Task: estimate the PBE+D3(BJ) result for hexagonal LiI(10-10) (slab thickness = 4.0 Å).
Answer: calculated smallest direct gap 4.646 eV
When LiI (P63mc) is measured, the optical gap is 6.12 eV (film, exciton spectrum).

Task: estimate the DFT-r2SCAN result for NaCrSe2 in R-3m.
Answer: largest spin moment on one atom 3.181 μB
In the lab, it shows an ordered moment of 2.3 μB (for Cr, neutron diffraction).

Task: estimate the DFT-r2SCAN result for CdSb in Pbca (remark: doubtful: it includes the strain energy of another functional's geometry).
Answer: formation energy -0.1 eV per atom
Measurements on CdSb (Pbca) find a formation enthalpy of -15.1 kJ/mol (298 K).

Task: estimate the DFT-PBE result for Mn2Al5(100) in P4/mbm, No. 127 (slab thickness = 8.8 Å).
Answer: surface energy 1.6 J/m²

Task: estimate the DFT-PBEsol result for the (11-20) surface of HfWC in P3m1 (4.6 Å film).
Answer: surface energy 3.1 J/m²

Task: estimate the DFT-r2SCAN result for a slab model of the (100) surface of SrCdGeTe4 (thickness t ≈ 13 Å (ordered-cell indices), Se substitution at the outermost Te sites).
Answer: electron affinity 4.7 eV

Task: estimate the DFT-r2SCAN result for neutral v_Ti in epsilon-Ti2N (simulation box of 24 atoms).
Answer: mean outward shift of the defect site's first shell of neighbours 0.028 Å and largest shift of a host atom 0.113 Å

Task: estimate the DFT-r2SCAN result for In2Al2P3As in Cm, No. 8.
Answer: volume 24 Å³ per atom

Task: estimate the DFT-HSE06 result for Ga_Zn (site 5 of 5) in CdZn5S3Se3 in P3m1, No. 156 (doped with 5% gallium).
Answer: calculated gap between filled and empty levels 0.000 eV

Task: estimate the rev-vdW-DF2 result for Au_Ag in Ag (1/27 substitution) (remark: doubtful: it includes the strain energy of another functional's geometry).
Answer: substitution energy -0.2 eV

Task: estimate the DFT-PBEsol result for Sb substituting for Ge (site 4 of 4) in SnSi5Ge6 in Pmm2 (1 in 12) (remark: doubtful).
Answer: substitution energy 0.8 eV

Task: estimate the MACE-MPA-0 (machine-learned potential) result for Cd2AsCl in P3m1, No. 156 (remark: doubtful: it relaxed to a cell whose proportions differ from the given one's by over 8%).
Answer: volume 32 Å³ per atom

Task: estimate the DFT-PBEsol result for Sn_Sb in a sheet of BiSbSeTe2 (1/4 substitution) (remark: doubtful).
Answer: work function 4.9 eV

Q: What does DFT-PBE give for AuGa(010) in Pnma, No. 62 (slab thickness = 5.6 Å)?
A: The surface energy is 0.7 J/m².

Task: estimate the MACE-MPA-0 (machine-learned potential) result for Sc_Y in YAlO3 in Imma, No. 74 (1/8 substitution).
Answer: substitution energy 0.7 eV

Q: What does MACE-MPA-0 (machine-learned potential) give for TaGaAs in C2?
A: The formation energy is -0.2 eV per atom.

Q: What does DFT-PBEsol give for the (110) surface of HfWCo in Fmmm (4.3 Å film)?
A: The density of states within about 0.2 eV of the Fermi level is 1.292 states/eV per atom.

Q: What does DFT-HSE06 give for a sheet of 3R-MoSSe in R3m (4 layers) (remark: doubtful: the step to a band edge, which was taken from another method's bands, may not hold here)?
A: The ionization energy is 3.7 eV.

Q: What does DFT-PBEsol give for VNbAs2Cl2 in P2/m, No. 10?
A: The density of states within about 0.4 eV of the Fermi level is 0.438 states/eV per atom and the largest spin moment on one atom is 1.387 μB.

Q: What does PET-OMat-S (machine-learned potential) give for Fe_Co in costibite (CoSbS) (1/8 substitution)?
A: The substitution energy is 0.2 eV.

Q: What does revTPSS give for SrHfNi2Bi2 in R3m, No. 160 (remark: doubtful: it includes the strain energy of another functional's geometry)?
A: The formation energy is -0.4 eV per atom.

Q: What does DFT-HSE06 give for rock-salt NaBr(110) (slab thickness = 6.3 Å)?
A: The electron affinity is 2.0 eV.
Experimentally, NaBr (Fm-3m) has an electron affinity of 0.4 eV (experimental parameter quoted from the review by Poole et al.).

Task: estimate the HSEsol result for InGaSb2(11-20) in P3m1, No. 156 (slab thickness = 9.1 Å).
Answer: calculated smallest direct gap 1.507 eV
In the lab, bulk Ga0.5In0.5Sb (alloy, F-43m) shows a band gap of 0.34 eV.

Task: estimate the DFT-PBE result for SnSi2 in P-3m1, No. 164.
Answer: lattice constant a 4.153 Å and lattice constant c 10.14 Å

Task: estimate the DFT (LDA) result for KCaCO3F(11-20) in P-6m2, No. 187 (slab thickness = 10.3 Å) (remark: doubtful: it includes the strain energy of another functional's geometry).
Answer: surface energy 0.5 J/m²

Q: What does RPBE give for tetragonal GeO2(100) (slab thickness = 6.6 Å)?
A: The ionization energy is 8.3 eV.

Q: What does PET-MAD-S 1.6 (machine-learned potential) give for Al2PSb(010) in Cm, No. 8 (slab thickness = 10.4 Å)?
A: The surface energy is 0.7 J/m².

Task: estimate the DFT-PBEsol result for Si_Ga in InGaO3 in R3c, No. 161 (1/8 substitution).
Answer: calculated widest gap near the Fermi level 1.541 eV and calculated gap between filled and empty levels 0.000 eV
Experiment gives undoped InGaO3 (β-Ga2O3 type, C2/m) a band gap of 3.3 eV (approximate).

Q: What does DFT (LDA) give for Sn_Al (next to 1 Ga and 3 Se) in a sheet of Al2InGaTeSe3 (1/8 substitution) (remark: doubtful)?
A: The substitution energy is 1.7 eV.

Q: What does HSE06@PBE give for InGa3TeSe3 in P3m1, No. 156?
A: The calculated widest gap near the Fermi level is 0.828 eV and the calculated gap between filled and empty levels is 0.828 eV.

Task: estimate the PET-OMat-S (machine-learned potential) result for Li_Cu in C15 MgCu2 (1/16 substitution).
Answer: substitution energy 0.1 eV

Task: estimate the MACE-MPA-0 (machine-learned potential) result for RuNiSi4(11-20) in R-3m, No. 166 (slab thickness = 5.8 Å).
Answer: surface energy 1.2 J/m²